WC run on Hf2Bi in I4/mmm finished: D(E) averaged from about 0.2 eV below to about 0.2 eV above E_F = 0.897 states/eV per atom
LDA run on Rh₂AgZn₃ in P4/mmm finished: D(E) averaged from about 0.2 eV below to about 0.2 eV above E_F = 0.235 states/eV per atom
vdW-DF2 run on TiF in R3̄m, -1% biaxial strain in the (0001) plane finished: D(E) averaged from about 0.2 eV below to about 0.2 eV above E_F = 0.342 states/eV per atom, average Fermi velocity = 1.684 10⁵ m/s
WC run on BaZn2AgSi in I4mm finished: D(E) averaged from about 0.2 eV below to about 0.2 eV above E_F = 0.382 states/eV per atom
HSE06 run on Ti₃MoRh₂ in P4/mmm, on the lattice of Ti3MoCu2 finished: D(E) averaged from about 0.2 eV below to about 0.2 eV above E_F = 0.468 states/eV per atom
LDA run on CrB4 in Immm, +0.8% biaxial strain in the (001) plane finished: D(E) averaged from about 0.2 eV below to about 0.2 eV above E_F = 0.123 states/eV per atom
LDA run on Heusler NbRu₂Al finished: D(E) averaged from about 0.2 eV below to about 0.2 eV above E_F = 0.089 states/eV per atom
PBEsol run on stannite Cu2MnSnSe4 in I-42m finished: D(E) averaged from about 0.2 eV below to about 0.2 eV above E_F = 0.216 states/eV per atom, near-E_F spin polarization = 8.40 %, largest atomic spin magnetic moment = 4.011 μ_B
PBEsol+SOC run on PdAuIn₂ in P4/mmm, at 5 GPa finished: D(E) averaged from about 0.2 eV below to about 0.2 eV above E_F = 0.258 states/eV per atom, average Fermi velocity = 10.49 10⁵ m/s
r²SCAN-L run on Au₃Al₂ in I4/mmm finished: D(E) averaged from about 0.2 eV below to about 0.2 eV above E_F = 0.267 states/eV per atom
r2SCAN run on Fe₂GaV in Fm3̄m, -2.25% biaxial strain in the (001) plane, other dimensions held finished: D(E) averaged from about 0.2 eV below to about 0.2 eV above E_F = 0.037 states/eV per atom, mean biaxial stress (tension positive) = -14.62 GPa
rev-vdW-DF2 run on V₃Pd₂ in I4/mmm finished: D(E) averaged from about 0.2 eV below to about 0.2 eV above E_F = 0.901 states/eV per atom
r²SCAN+rVV10 run on TiCd₂ in P4/nmm (remark: doubtful) finished: D(E) averaged from about 0.2 eV below to about 0.2 eV above E_F = 0.589 states/eV per atom
HSE12s run on LaGa₂Sb in P4/mmm finished: D(E) averaged from about 0.2 eV below to about 0.2 eV above E_F = 0.327 states/eV per atom
HSE06 run on HfPdCuIn in F4̄3m, +4.5% biaxial strain in the (110) plane finished: D(E) averaged from about 0.2 eV below to about 0.2 eV above E_F = 0.310 states/eV per atom, average Fermi velocity = 5.832 10⁵ m/s, energy relative to the unstrained structure = 44.67 meV per atom, mean biaxial stress (tension positive) = 8.322 GPa
BEEF-vdW run on YRuAl in P6̄m2 finished: D(E) averaged from about 0.2 eV below to about 0.2 eV above E_F = 0.676 states/eV per atom, average Fermi velocity = 4.621 10⁵ m/s
r2SCAN run on IrCo₂Al₃ in Cmmm finished: D(E) averaged from about 0.2 eV below to about 0.2 eV above E_F = 0.377 states/eV per atom, direction-averaged Drude plasma frequency = 3.803 eV, bulk resistivity × MFP, directional mean = 20.30 10⁻¹⁶ Ω m²
HSE06 run on Ca₂RhNiZn in Imm2, at 3 GPa finished: D(E) averaged from about 0.2 eV below to about 0.2 eV above E_F = 0.311 states/eV per atom
BEEF-vdW run on C11b Cr₂Al in I4/mmm, +2% uniaxial strain along [100] finished: D(E) averaged from about 0.2 eV below to about 0.2 eV above E_F = 0.900 states/eV per atom, average Fermi velocity = 2.586 10⁵ m/s, energy relative to the unstrained structure = 3.879 meV per atom, tension-positive uniaxial stress = 5.000 GPa
OFR2 run on W3Ru in Fm-3m, on the lattice of Nb3Ru finished: D(E) averaged from about 0.2 eV below to about 0.2 eV above E_F = 1.186 states/eV per atom, average Fermi velocity = 3.657 10⁵ m/s
PBEsol run on Heusler ScCo₂Sn, +3% biaxial strain in the (001) plane finished: D(E) averaged from about 0.2 eV below to about 0.2 eV above E_F = 0.438 states/eV per atom, average Fermi velocity = 3.607 10⁵ m/s, near-E_F spin polarization = 72.41 %, largest atomic spin magnetic moment = 0.636 μ_B, energy relative to the unstrained structure = 19.80 meV per atom, mean biaxial stress (tension positive) = 7.072 GPa; vs expt.: unstrained ScCo2Sn (Fm-3m): ordered moment = 0.55 μB (for Co, magnetization at 5 K)
PBEsol run on TaMoAs₂ in Imm2, -1% biaxial strain in the (100) plane finished: D(E) averaged from about 0.2 eV below to about 0.2 eV above E_F = 0.360 states/eV per atom, average Fermi velocity = 4.766 10⁵ m/s, direction-averaged Drude plasma frequency = 3.764 eV, bulk resistivity × MFP, directional mean = 17.91 10⁻¹⁶ Ω m², energy relative to the unstrained structure = 3.097 meV per atom, mean biaxial stress (tension positive) = -3.039 GPa
r2SCAN run on BaPdSi₂ in R3̄m finished: D(E) averaged from about 0.2 eV below to about 0.2 eV above E_F = 0.337 states/eV per atom, average Fermi velocity = 5.735 10⁵ m/s, direction-averaged Drude plasma frequency = 4.059 eV, intraband plasma energy for polarisation parallel to the basal plane = 4.602 eV, c-axis Drude plasma frequency = 2.661 eV, bulk resistivity × MFP, directional mean = 20.75 10⁻¹⁶ Ω m²
PBEsol run on InSH in P-6m2, on the lattice of ScSH finished: D(E) averaged from about 0.2 eV below to about 0.2 eV above E_F = 0.295 states/eV per atom, average Fermi velocity = 5.519 10⁵ m/s
PBEsol run on Cu7Ag in Fm-3m finished: D(E) averaged from about 0.2 eV below to about 0.2 eV above E_F = 0.317 states/eV per atom, G_H = 59.72 GPa, Hill-averaged Young's modulus = 159.2 GPa, elastic stiffness c11 = 201.1 GPa, elastic stiffness c12 = 137.8 GPa, elastic stiffness c44 = 91.27 GPa
vdW-DF3-opt2 run on Au₂In in I4/mmm finished: D(E) averaged from about 0.2 eV below to about 0.2 eV above E_F = 0.324 states/eV per atom, average Fermi velocity = 11.57 10⁵ m/s
r²SCAN+D3(BJ) run on TiSnTe₄ in P3m1, on the lattice of ZrSnTe4 finished: D(E) averaged from about 0.2 eV below to about 0.2 eV above E_F = 0.422 states/eV per atom
PBEsol+D3(BJ) run on TiSe in P6₃/mmc, +1% uniaxial strain along [0001], other dimensions held finished: D(E) averaged from about 0.2 eV below to about 0.2 eV above E_F = 0.487 states/eV per atom, average Fermi velocity = 2.553 10⁵ m/s, energy relative to the unstrained structure = 1.455 meV per atom, tension-positive uniaxial stress = 2.929 GPa
LDA run on CaHfNbIr₂ in I4̄m2, on the lattice of CaTiNbIr2 finished: D(E) averaged from about 0.2 eV below to about 0.2 eV above E_F = 0.538 states/eV per atom
PBEsol run on Sr₂Cu₃Ge in R3̄m, on the lattice of Sr2Pd3Ge finished: D(E) averaged from about 0.2 eV below to about 0.2 eV above E_F = 0.416 states/eV per atom, direction-averaged Drude plasma frequency = 4.834 eV, intraband plasma energy for polarisation parallel to the basal plane = 4.362 eV, c-axis Drude plasma frequency = 5.662 eV, bulk resistivity × MFP, directional mean = 14.43 10⁻¹⁶ Ω m², ρλ perpendicular to the c-axis = 17.24 10⁻¹⁶ Ω m²
HSE06 run on SnGe in Pmma, at 4 GPa finished: D(E) averaged from about 0.2 eV below to about 0.2 eV above E_F = 0.023 states/eV per atom
r2SCAN run on Ta3Ru in Immm finished: D(E) averaged from about 0.2 eV below to about 0.2 eV above E_F = 0.489 states/eV per atom, average Fermi velocity = 5.338 10⁵ m/s, direction-averaged Drude plasma frequency = 5.317 eV, bulk resistivity × MFP, directional mean = 11.80 10⁻¹⁶ Ω m², energy relative to the P4/mmm phase = 28.05 meV per atom